Computed values

Within MACE-MPA-0 (machine-learned potential), LaGdCuO4 (space group I4mm) (+1.5% biaxial strain in the (001) plane) is found to have a cell volume per atom of 14.1 Å3/atom. Ba2TiSnO6 (space group P4/mmm) (-1% biaxial strain in the (001) plane) was studied in DFT-PBE, where its cell volume per atom equals 13.7 Å3/atom. orthorhombic AuGaGeTe4 (space group Aem2) was studied in DFT-PBE, where its cell volume per atom equals 32.1 Å3/atom. hexagonal Au2BiSn (space group P-6m2) was studied in rSCAN, where its cell volume per atom equals 24.7 Å3/atom. ScPdZnAl (space group F-43m) was studied in PW91, where its cell volume per atom equals 16.3 Å3/atom. orthorhombic Mg4Zn3O7 (space group Imm2) (+1% (010) biaxial strain) was studied in MACE-MPA-0+D3(BJ) (machine-learned potential), where its cell volume per atom equals 9.7 Å3/atom. Within DFT-PBEsol, trigonal AlAsO4 (space group P3_221) is found to have a cell volume per atom of 13.9 Å3/atom. When it is measured, the volume is 13.63 Å³/atom (293 K, diffraction). Within DFT (LDA), MgZnSe2 (space group R-3m) (at 1 GPa) is found to have a cell volume per atom of 18.4 Å3/atom. Within PBE+D3(BJ), orthorhombic SnO (space group Cmce) (input geometry: Cmca, form 1) is found to have a cell volume per atom of 17.4 Å3/atom. Experimentally, SnO (P4/nmm) has a volume of 17.46 Å³/atom (diffraction). Within PET-OMAD-S (machine-learned potential), rhombohedral MgZnSSe (space group R3m) is found to have a cell volume per atom of 18.0 Å3/atom. Within DFT (r2SCAN), orthorhombic TaMoNbWN4 (space group Pmm2) is found to have a cell volume per atom of 10.5 Å3/atom. Sr2SbTaO6 (space group P4/mmm) (at 8 GPa) was studied in DFT (r2SCAN), where its cell volume per atom equals 13.6 Å3/atom.